When Cu5S3 (C2/m) (no spin) is calculated with r²SCAN, the volume per atom is 16.0 Å^3/atom. When CsY21B28Cl14 (P-3) is calculated with r2SCAN+rVV10, the volume per atom is 18.4 Å^3/atom. When NiCrO$_{4}$ (No. 63) is calculated with r2SCAN+rVV10, the volume per atom is 11.1 Å^3/atom. When it is measured, the volume is 11.51 Å³/atom (diffraction). We ran B3LYP on Sr$_{2}$HgTiV$_{2}$O$_{10}$ (No. 2) and found that its volume per atom is 14.7 Å^3/atom. When K2BaB3CN2 (C2) is calculated with r2SCAN+rVV10, the volume per atom is 25.2 Å^3/atom. When Cu$_{12}$Al (No. 204) is calculated with r²SCAN, the volume per atom is 12.0 Å^3/atom. We ran r2SCAN+rVV10 on rocksalt SrO and found that its volume per atom is 17.0 Å^3/atom. In the lab, SrO (Fm-3m) shows a volume of 17.19 Å³/atom (298 K, diffraction). When Mg2PtCu3 (R-3m) is calculated with r²SCAN, the volume per atom is 14.7 Å^3/atom. When La$_{2}$Ru$_{3}$Ge$_{3}$ (No. 129) is calculated with r²SCAN, the volume per atom is 20.1 Å^3/atom. When La3Bi2Se3 (I4/mmm) is calculated with r2SCAN+rVV10, the volume per atom is 29.8 Å^3/atom. When Mg7Zn3O10 (Cmmm) is calculated with HSE06, the volume per atom is 9.4 Å^3/atom. We ran r2SCAN+rVV10 on RbNi$_{3}$In$_{4}$ (No. 166) and found that its volume per atom is 21.9 Å^3/atom. When ordered ThGe$_{0.125}$Si$_{0.875}$ (No. 8) is calculated with r²SCAN, the volume per atom is 24.6 Å^3/atom. We ran r²SCAN on SnCl2F2 (I41/a) and found that its volume per atom is 25.2 Å^3/atom. We ran r2SCAN+rVV10 on Th$_{8}$FeCo$_{6}$NiSb$_{8}$ (No. 216) and found that its volume per atom is 22.7 Å^3/atom. We ran HSE06 on SmInS2 (R-3m) and found that its volume per atom is 27.0 Å^3/atom. When In17NbSb6S36 (Pm) is calculated with HSEsol, the volume per atom is 22.9 Å^3/atom. We ran r²SCAN on Zr2AlGeSi2 (Amm2) and found that its volume per atom is 17.4 Å^3/atom. We ran r²SCAN on Pr$_{2}$MgPdO$_{6}$ (No. 14) and found that its volume per atom is 12.2 Å^3/atom. We ran r²SCAN on Mg$_{2}$CdS$_{3}$ (No. 164) and found that its volume per atom is 18.5 Å^3/atom. We ran r²SCAN on kesterite Cu$_{2}$ZnSiSe$_{4}$ and found that its volume per atom is 21.1 Å^3/atom. We ran r²SCAN on NaGeN (No. 186) and found that its volume per atom is 14.2 Å^3/atom. We ran r²SCAN on LaBiO$_{4}$ (No. 15) and found that its volume per atom is 14.9 Å^3/atom. We ran r²SCAN on Er$_{4}$Mg$_{3}$Si$_{2}$ (No. 10) and found that its volume per atom is 24.0 Å^3/atom.